- SrPdRhGe$_2$ (space group I$\bar{4}$m2, no. 119), fixed CaPdRhGe$_2$ cell: hybrid DFT (HSE06) density of states within about 0.2 eV of the Fermi level 0.510 states/eV per atom
- PbGe$_3$Se$_2$Te$_2$ (space group Cm, no. 8): HISS volume 27.5 Å³ per atom
- ZrGe (space group Cmcm), -3% biaxial strain in the (001) plane: OFR2 volume 17.9 Å³ per atom
- LuPtGe$_3$ (space group I4mm, no. 107), fixed LaPtGe$_3$ cell: DFT (r2SCAN) mean distance to the nearest neighbour 2.607 Å, mean distance from the Lu site to its 17 nearest neighbours 3.398 Å
- Cu$_5$ZnSe (space group P4/mmm, no. 123): DFT (LDA) energy of formation 0.04 eV per atom
- TiSi2-type RuAl$_2$, ε$_{biax}$ = -3% in the (001) plane: DFT (LDA) volume 12.8 Å³ per atom
- CaWSe$_4$ (space group I4$_1$/a, no. 88): optB88-vdW volume 28.1 Å³ per atom
- Ti$_2$PdSb$_3$ (space group P$\bar{4}$m2, no. 115): MACE-MPA-0 (machine-learned potential) volume 20.3 Å³ per atom
- MgCdZnSeS$_2$ (space group C2, no. 5): r²SCAN-L hole mass (harmonic mean over directions) 0.505 m_e
- ZrFeRhGa (space group F$\bar{4}$3m, no. 216), ε$_{biax}$ = +0.75% in the (001) plane: MACE-MPA-0 (machine-learned potential) energy relative to the unstrained cell 1.008 meV/atom, mean in-plane stress, positive in tension 1.435 GPa
- Ta$_2$NbN$_3$ (space group Cm, no. 8): DFT (LDA) density of states within about 0.2 eV of the Fermi level 0.066 states/eV per atom
- Co$_2$Ni$_4$In$_2$BC (space group I4/mmm, no. 139): DFT (r2SCAN) (remark: without LO-TO splitting) top optical phonon 719 cm⁻¹
- Li5Cd4 (space group P-3m1): DFT (r2SCAN) resistivity at 300 K 12.4 μΩ cm
- ScFePt2 (space group C2/m): HISS net moment 0.79 μB per atom
- Sr$_2$ZnAl$_7$ (space group P$\bar{4}$m2, no. 115): SevenNet-0 (machine-learned potential) shear modulus (Hill average) 12.64 GPa, Young's modulus (Hill average) 34.96 GPa, elastic constant C11 70.17 GPa, elastic constant C12 27.52 GPa, elastic constant C13 45.07 GPa, elastic constant C33 79.74 GPa
- ordered Cs$_{0.5}$Rb$_{0.5}$I$_{0.75}$Br$_{0.25}$ (space group Cm, no. 8): DFT-PBEsol static permittivity 5.5
- Ti$_2$PdSi$_2$ (space group Immm, no. 71): DFT-PBEsol lowest optical phonon at the zone centre (negative if imaginary) 148.2 cm⁻¹
- Zr$_2$HgN (space group Cmcm, no. 63): DFT-PBEsol elastic Debye temperature 345.0 K
- ordered In$_{0.5}$Ga$_{1.5}$PBi (space group Amm2, no. 38): DFT-PBEsol theoretical band gap 0.00 eV
- ordered AgCd$_{0.5}$Zn$_{1.5}$Al$_{0.5}$Ga$_{0.5}$S$_4$ (space group P1, no. 1): DFT-PBEsol mean electronic relative permittivity 6.371, long-wavelength refractive index (mean over directions) 2.524
- AuCu$_2$Zn (space group P4/mmm, no. 123): hybrid DFT (HSE06) energy of formation -0.15 eV per atom
- In$_2$Ga$_3$P$_3$Bi$_2$ (space group R3m, no. 160): hybrid DFT (HSE06) theoretical band gap 0.00 eV
- Nb$_2$CdCl$_6$ (space group C2/m, no. 12): r²SCAN+D3(BJ) (remark: without LO-TO splitting) top optical phonon 344 cm⁻¹
- TaVGa$_2$ (space group Amm2, no. 38), ε$_{biax}$ = +1.6% in the (001) plane: DFT (r2SCAN) volume 15.6 Å³ per atom
- Sn$_2$Ge$_5$C (space group Cmm2, no. 35), ε$_{biax}$ = +1.6% in the (100) plane, all other strains zero: hybrid DFT (HSE06) density of states within about 0.2 eV of the Fermi level 0.081 states/eV per atom, energy relative to the unstrained cell 6.384 meV/atom, mean in-plane stress, positive in tension 2.753 GPa
- Sr3Al2O6 (space group I4/mmm), +0.8% biaxial strain in the (001) plane: DFT (r2SCAN) energy relative to the unstrained cell 1.477 meV/atom, mean in-plane stress, positive in tension 2.509 GPa
- Nb$_2$Mo$_3$ (space group I4/mmm, no. 139): DFT (r2SCAN) lowest optical phonon at the zone centre (negative if imaginary) 109.5 cm⁻¹, resistivity from phonons at 300 K (in the basal plane) 4.993 μΩ cm, resistivity from phonons at 300 K (along c) 6.232 μΩ cm, electron-phonon coupling constant λ 0.266, electrons' mean free path at 300 K 16.74 nm [experimental value: Nb0.4Mo0.6 (alloy, bcc, Im-3m): electron–phonon coupling constant = 0.31 (by McMillan's formula)]
- WF$_5$ (space group C2/c, no. 15): rVV10 (remark: without LO-TO splitting) top optical phonon 687 cm⁻¹ [experimental value: WF5 (C2/m): highest zone-centre phonon = 751 cm⁻¹ (powder, 295 K, ATR infrared spectroscopy)]
- ordered Ba$_{0.8}$Ca$_{0.2}$Te (space group I4/mmm, no. 139), ε$_{biax}$ = +0.8% in the (110) plane: hybrid DFT (HSE06) (remark: without LO-TO splitting) top optical phonon 160 cm⁻¹
- Ba$_2$MgCu (space group R3m, no. 160): DFT (r2SCAN) lowest optical phonon at the zone centre (negative if imaginary) 40.00 cm⁻¹
- Nb$_3$VS$_{10}$ (space group Pm, no. 6): DFT (r2SCAN) hole mass (harmonic mean over directions) 0.385 m_e
- Hf$_5$Cr (space group Cmmm, no. 65): PBEsol+DMFT theoretical band gap 0.00 eV